{"compound": "TaWS₂Se₂", "space_group": "No. 156", "system": "+2% biaxial strain in the (0001) plane", "method": "LDA", "density of electronic states g(E) within roughly 0.2 eV on either side of the Fermi level [states/eV per atom]": 0.456}
{"compound": "silver tin telluride AgSn₂Te₃", "space_group": "No. 71", "method": "r2SCAN", "heat of formation [eV atom⁻¹]": -0.2}
{"compound": "magnesium selenide", "space_group": "No. 136", "method": "HSE06", "calculated E_gap [eV]": 3.6, "measured": "MgSe (zincblende, F-43m): band gap 4.0 eV"}
{"compound": "In₂Al₃P₂Sb₃", "space_group": "No. 160", "system": "at 2 GPa", "method": "r2SCAN", "atomic volume [Å³/atom]": 27}
{"compound": "TaMoSi₂P₂", "space_group": "No. 99", "method": "vdW-DF-cx", "remark": "doubtful: it includes the strain energy of another functional's geometry", "heat of formation [eV atom⁻¹]": -0.5}
{"compound": "MgCdSi₂P₄", "space_group": "No. 82", "system": "-1.2% biaxial strain in the (001) plane", "method": "PBEsol", "lowest zone-center optical phonon frequency (negative if imaginary) [cm^-1]": 80.88}
{"compound": "SrAg₂Ga intermetallic", "space_group": "No. 166", "method": "r²SCAN+D3(BJ)-ATM", "density of electronic states g(E) within roughly 0.2 eV on either side of the Fermi level [states/eV per atom]": 0.467, "average Fermi velocity [10⁵ m/s]": 7.049}
{"compound": "GeSi5C2", "space_group": "Pmm2", "system": "+3.6% uniaxial strain along [100]", "method": "PBEsol", "remark": "doubtful: it relaxed to a cell whose proportions differ from the given one's by over 8%", "lowest zone-center optical phonon frequency (negative if imaginary) [cm^-1]": 94.62}
{"compound": "In₂GeSTe₂", "space_group": "No. 42", "method": "r²SCAN-L", "calculated E_gap [eV]": 0.0}
{"compound": "Ti₃S₂Se₄", "space_group": "No. 156", "method": "PBEsol+DMFT", "largest long-lived d-shell local moment in the paramagnetic state [Bohr magnetons]": 0.077, "instantaneous d-shell moment (maximum over sites) [Bohr magnetons]": 1.475, "mass enhancement factor": 1.096}
{"compound": "CaMgZn₂Al intermetallic", "space_group": "No. 119", "method": "r2SCAN", "length of lattice vector a [Å]": 4.282, "c-axis lattice parameter [Å]": 11.23, "crystal density [g/cm3]": 3.583, "average nearest-neighbour interatomic distance [Å]": 2.697, "shortest Zn nearest-neighbour distance [Å]": 2.447, "longest Zn–neighbour distance in the first coordination sphere [Å]": 2.663}
{"compound": "HfPdAgAl intermetallic", "space_group": "No. 216", "method": "PET-OMAD-S (machine-learned potential)", "remark": "without LO-TO splitting", "highest phonon wavenumber at q = 0 (without LO–TO splitting) [cm^-1]": 227}
{"compound": "LiAgAl₂TeSe₃", "space_group": "No. 8", "method": "BEEF-vdW", "electron effective mass m* [mₑ]": 0.20}
{"compound": "HgMgZnS₂Se", "space_group": "No. 6", "method": "rev-vdW-DF2+U", "remark": "doubtful: it includes the strain energy of another functional's geometry", "mixing energy relative to HgZn₂S₂Se and HgMg₂S₂Se in the R3m structure [meV per atom]": 5.265}
{"compound": "silver magnesium gallium oxide AgMg₂GaO₄", "space_group": "No. 121", "method": "PBEsol+SOC", "calculated E_gap [eV]": 0.8}
{"compound": "zirconium ruthenium silicide ZrRuSi₂", "space_group": "No. 166", "system": "on the lattice of ZrCoSi2", "method": "LDA", "density of electronic states g(E) within roughly 0.2 eV on either side of the Fermi level [states/eV per atom]": 0.445, "average Fermi velocity [10⁵ m/s]": 4.222}
{"compound": "ordered NaBr₀.₇₅I₀.₂₅", "space_group": "No. 221", "method": "PBE0", "calculated E_gap [eV]": 5.8}
{"compound": "Zn₄SeS₂Te", "space_group": "No. 82", "method": "PBEsol", "atomic volume [Å³/atom]": 22}
{"compound": "copper arsenide Cu₂As", "space_group": "No. 129", "method": "r2SCAN", "atomic volume [Å³/atom]": 14, "measured": "volume 14.21 Å³/atom (diffraction)"}
{"compound": "RhBr3", "space_group": "C2/m", "method": "LDA", "lowest zone-center optical phonon frequency (negative if imaginary) [cm^-1]": 73.14}
{"compound": "MgAl2O4", "space_group": "Cmcm", "system": "+1% uniaxial strain along [001], other dimensions held", "method": "r2SCAN", "lowest zone-center optical phonon frequency (negative if imaginary) [cm^-1]": 117.6, "ε∞ (isotropic average)": 3.095, "n_avg (long-wavelength limit, mean over directions)": 1.759, "measured": "unstrained MgAl2O4 (Fd-3m): electronic permittivity 2.95 (square of refractive index, labelled sodium D line); unstrained MgAl2O4 (spinel, Fd-3m): refractive index 1.718 (at 589 nm)"}
{"compound": "lutetium scandium indium fluoride LuScInF₇", "space_group": "No. 38", "method": "SG4", "remark": "doubtful: it includes the strain energy of another functional's geometry", "heat of formation [eV atom⁻¹]": -3.4}
{"compound": "Ag₂POF₅", "space_group": "No. 44", "method": "PBEsol", "lowest zone-center optical phonon frequency (negative if imaginary) [cm^-1]": -32.96}
{"compound": "As2SSe2", "space_group": "R-3m", "method": "B1WC", "calculated minimum direct energy gap [eV]": 1.018}